Crystal, Symmetry, System, experimental value, Functional, Volume [A^3/atom]
LaRu₂Si₂, Fmmm, -, -, PET-OMAD-S (machine-learned potential), 17.4
CuAu-ordered Ga₀.₅Al₀.₅As, -, -, -, PBE+D3, 23.2
φ-AgIn₂, I4/mcm, -, volume = 22.17 Å³/atom (diffraction), PBE, 23.8
rocksalt niobium carbide, -, +0.8% biaxial strain in the (111) plane, unstrained NbC (Fm-3m): volume = 11.16 Å³/atom (diffraction), AM05, 11.2
ordered Ge₀.₁₂₅Si₀.₈₇₅, I4̄2m, -, -, PBEsol, 20.3
NiB (nickel monoboride), Pnma, -, NiB (Cmcm): volume = 8.02 Å³/atom (diffraction), PET-OMAD-S (machine-learned potential), 7.9
Sc₄NiPd₃Sb₄, P4̄3m, -, -, PET-OMAD-S (machine-learned potential), 20.2
rocksalt sodium fluoride, -, -, "volume = 12.49 Å³/atom (341 K, diffraction)", PBEsol, 12.4
NaScSe₂, R3̄m, -, -, PET-OMAD-S (machine-learned potential), 22.5
SrGaGeH, P3m1, -, -, PBE, 20.0
CaRh₂P₂, I4/mmm, -, -, MACE-MPA-0 (machine-learned potential), 15.9
hcp Sc, P63/mmc, at 3 GPa, Sc (P63/mmc) at ambient pressure: volume = 24.97 Å³/atom (diffraction), PW91, 23.2
gahnite (zinc aluminate), -, +0.8% uniaxial strain along [001], unstrained ZnAl2O4 (Fd-3m): volume = 9.44 Å³/atom (diffraction), LDA, 9.2
fluorite calcium fluoride, -, at 16 GPa, CaF2 (Fm-3m) at ambient pressure: volume = 13.59 Å³/atom (diffraction), PBEsol, 11.6
zincblende Si₀.₅Ge₀.₅, -, +1% biaxial strain in the (001) plane, -, Tersoff (force field), 21.5
ordered Mg₀.₅Zn₀.₅Te, P4̄m2, +0.5% biaxial strain in the (001) plane, -, PET-OMAD-S (machine-learned potential), 30.7
Al₃Pt, Pm3̄n, -, -, EAM (force field), 15.9
TiGe, P63/mmc, -, -, r2SCAN, 21.4
Nb₂C (diniobium carbide), P3̄m1, -, -, PET-OMat-S (machine-learned potential), 14.3
4H hexagonal silver, -, -, volume = 18.04 Å³/atom (diffraction), LDA, 16.3
antifluorite Rb2S, Fm-3m, -, volume = 37.31 Å³/atom (diffraction), PET-MAD-S 1.6+D3(BJ) (machine-learned potential), 38.0
Mg₂Zn, Fm3̄m, -, -, PBEsol, 21.8
L12 ScGa₃, -, -, volume = 17.17 Å³/atom (diffraction), WC, 16.7
MgCNi3, Pm-3m, -, -, PBE, 11.2